Calculations on ferroelectric LiTaO3 (space group R3c) (-1.5% uniaxial strain along [0001]) with MS1 yield a V/N of 11 Å3/atom. Experimentally, unstrained LiTaO3 (R3c) has a volume of 10.57 Å³/atom (293 K, diffraction).

Calculations on TaIrRhZn (space group I-4m2) with OFR2 yield a V/N of 15 Å3/atom.